Calculated properties

At the hybrid DFT (HSE06) level, RuAsS (No. 14) (with the lattice vectors of FeAsS) shows a theoretical smallest direct gap of 2.172 eV.
According to Stillinger-Weber (force field), CdZnSSe (No. 156) (remark: without LO-TO splitting) has a highest zone-center phonon of 425 cm⁻¹.
At the DFT (PBE) level, LuScAl2O6 (Fm-3m) shows a lowest optical phonon at the zone centre (negative if imaginary) of -357.4 cm⁻¹.
According to DFT (r2SCAN), ferroelectric SnPS3 has an electron effective mass of 0.72 electron masses.
According to r2SCAN+rVV10, AgSbPCl (No. 38) (external pressure of 4.5 GPa) has a density of states within about 0.2 eV of the Fermi level of 0.180 states/eV per atom.
At the DFT (r2SCAN) level, cobaltous oxide (No. 160) (ε_biax = -3% in the (0001) plane) shows a magnetic moment of 0.00 μB per atom.
According to DFT (r2SCAN), delafossite CuInO2 (R-3m) (+0.75% biaxial strain in the (0001) plane) has a volume of 13.8 Å³ per atom. Measurements on unstrained CuInO2 (R-3m) find a volume of 13.60 Å³/atom (diffraction).
According to DFT (r2SCAN), InGaO3 (No. 8) has an electron effective mass of 0.21 electron masses.
At the PBE+D3(BJ) level, InTe (P63/mmc) (-3.6% biaxial strain in the (0001) plane, other dimensions held) shows a lowest optical phonon at the zone centre (negative if imaginary) of 21.23 cm⁻¹.
According to DFT (LDA), MnCdTe2 (No. 160) (external pressure of 1 GPa) (remark: not the ground state) has a magnetic moment of 1.25 μB per atom.
According to PBE+U, RbVF6 (No. 132) has a largest spin moment on one atom of 0.000 μB.
At the PET-OMat-S+D3(BJ) (machine-learned potential) level, ordered GaTe0.75S0.25 (No. 156) (ε_biax = -2% in the (0001) plane) shows an energy relative to the unstrained cell of 6.679 meV/atom and a mean in-plane stress, positive in tension of -1.993 GPa.
According to PET-OMAD-S (machine-learned potential), ZrTa2C3 (No. 164) (uniaxial [0001] strain of +2.4%) has a volume of 11.5 Å³ per atom.
At the optB88-vdW level, Zr2Ti2Si3Ge (No. 6) (strained +2.25% in shear between [100] and [001]) shows a density of states within about 0.2 eV of the Fermi level of 0.287 states/eV per atom.
According to PBE0@PBE, a two-dimensional (2D) nanosheet of MoW3Se6Te2 has a theoretical band gap of 2.51 eV.
According to DFT (PBE), cubic potassium metaniobate (uniaxial ε_[111] = +2.4%, ε⊥ = 0) has an energy relative to the unstrained cell of 6.549 meV/atom and a uniaxial stress, positive in tension of 6.885 GPa.